Benchmark for Na8CeSi6O18 (R-3m)

Volume
- calculated, r2SCAN: 12.77 Å³/atom
- measured: 12.61 Å³/atom (296 K, diffraction)